Crystal  Space group  Case  lab value  Theory  Remark  Result
BaRuCoAs₂  I4̄m2  -  -  hybrid DFT (HSE06)  -  calculated E_gap 0.00 eV
TiRhPtIn  I4̄m2  -  -  DFT (r2SCAN)  -  e-ph resistivity at 300 K (I ∥ ab) 37.08 μΩ·cm; phonon-limited resistivity along the c axis at 300 K 13.12 μΩ·cm; e-ph coupling constant 0.106; electronic mean free path at T = 300 K 19.19 nm
Mg3ZnO  Pm-3m  -  -  DFT-PBEsol  without LO-TO splitting  ω_max(Γ) 395 cm^-1
Ta₃NbAs₄  C2  -  -  hybrid DFT (HSE06)  -  mean atomic volume 17.2 Å3/atom
ScAlSi  I4/mmm  -  -  r2SCAN+rVV10  -  calculated E_gap 0.00 eV
Zr₂Ge  I4/mcm  -  -  DFT (r2SCAN)  -  N(E) within ~0.2 eV of E_F 0.437 states/eV per atom; isotropically averaged Drude plasma energy 3.737 eV; in-plane Drude plasma frequency 2.842 eV; Drude plasma frequency for light polarized along c 5.074 eV; bulk resistivity × MFP, directional mean 17.93 10⁻¹⁶ Ω m²; (ρλ)_ab 27.28 10⁻¹⁶ Ω m²
Al₄N₃P  P4̄3m  8 GPa  -  DFT (r2SCAN)  doubtful: the gap is so narrow that the bands may be crossed or inverted  calculated direct gap E_g,dir 0.155 eV
TaNb2C3  P4/nmm  -  -  DFT-PBEsol  without LO-TO splitting  ω_max(Γ) 625 cm^-1
Ti₃InGa₂  P4/mmm  -  -  vdW-DF3-opt1  doubtful: it includes the strain energy of another functional's geometry  ΔH_f -0.40 eV atom⁻¹
half-Heusler TiPtGe  F-43m  +3% biaxial strain in the (110) plane, other dimensions held  -  DFT (r2SCAN)  -  calculated E_gap 0.91 eV
beta-erbium dihydride  -  +1% equibiaxial strain in (110)  unstrained ErH2 (Fm-3m): ordered moment 2.75 μB (powder, for Er, 166Er Mössbauer hyperfine field)  PBEsol+SOC  -  N(E) within ~0.2 eV of E_F 1.894 states/eV per atom; maximum local spin moment 2.381 μB; maximum absolute site-resolved orbital moment m_orb 3.400 μB
Zr₂Co₂Cu  Immm  -  -  EAM (force field)  -  bulk modulus K 139 GPa
palladium silicide (Pd₂Si)  I4/mmm  -  Pd2Si (P-62m): Debye temperature 337 K (calorimetric, low-temperature specific heat)  DFT (r2SCAN)  -  v_t (polycrystal) 2.369 km s⁻¹; Debye temperature from elastic constants 329.2 K
IrSbTe  P213  -  -  LDA+U  -  mean atomic volume 21.6 Å3/atom
ZnAlPSe  R3m  -  -  B1WC  -  calculated direct gap E_g,dir 3.116 eV
CrAu₃  Pm3̄m  -  -  DFT (r2SCAN)  without LO-TO splitting  ω_max(Γ) 177 cm^-1
AuLi  I41/amd  -  -  DFT (r2SCAN)  -  mean atomic volume 15.5 Å3/atom
SbP₃O₄F₄  P1  -  -  r2SCAN+D3(BJ)  -  electron effective mass 0.93 m_0
Li₃SbSeS₃  Cm  -  -  PET-OMat-S+D3(BJ) (machine-learned potential)  -  ΔH_f -0.91 eV atom⁻¹
ZrTiAg  I4mm  uniaxially strained by +2% along [100]  -  hybrid DFT (HSE06)  -  calculated E_gap 0.00 eV
MgZnSe₂  R3m  +3% equibiaxial strain in (0001)  -  GLLB-SC  -  calculated E_gap 2.45 eV
TlInSeI₆  I4̄  -  -  AM05  doubtful  direction-averaged hole mass m_h (harmonic mean) 1.362 m_0
Ta₂Ti₂GeSi  P4mm  applied [110]–[001] shear of +2.25%  -  DFT (r2SCAN)  -  calculated E_gap 0.00 eV
Pb5STe4  C2/m  -  -  DFT-PBEsol  doubtful  electron effective mass 0.12 m_0
Ga₂Al₂AsSb₃  P3m1  -  -  PET-OMat-S (machine-learned potential)  -  G_Hill 28.36 GPa; isotropic Young's modulus in the Voigt–Reuss–Hill (VRH) scheme 71.14 GPa; elastic stiffness constant C11 88.18 GPa; elastic stiffness constant C12 32.31 GPa; elastic stiffness constant C13 22.06 GPa; elastic stiffness constant C33 105.1 GPa
HgCd3STe3  R3m  -  -  PBEsol+U  -  mean atomic volume 31.9 Å3/atom
Ba₂SnGe  Amm2  -  -  PBEsol+D3(BJ)  -  ΔH_f -0.73 eV atom⁻¹
Ba₂CdWO₆  I4/m  6 GPa  -  hybrid DFT (HSE06)  -  calculated direct gap E_g,dir 4.859 eV
ruthenium (Ru)  -  ε = +3% along [112̄0], all other strain components zero  -  GFN1-xTB (tight binding)  without LO-TO splitting  ω_max(Γ) 186 cm^-1
magnesium orthosilicate (Mg₂SiO₄)  Fd3̄m  uniaxially strained by -1.5% along [111]  unstrained Mg2SiO4 (Fd-3m): highest zone-centre phonon 834 cm⁻¹ (Raman)  DFT-PBEsol  without LO-TO splitting  ω_max(Γ) 822 cm^-1
PbZn₅S₄Te₂  Cm  keeping the HgZn₅S₄Te₂ lattice  -  hybrid DFT (HSE06)  -  calculated direct gap E_g,dir 2.261 eV
La2O3  Pbcn  -  La2O3 (P-3m1): highest zone-centre phonon 408 cm⁻¹ (single crystal, Raman spectroscopy)  DFT-PBEsol  without LO-TO splitting  ω_max(Γ) 508 cm^-1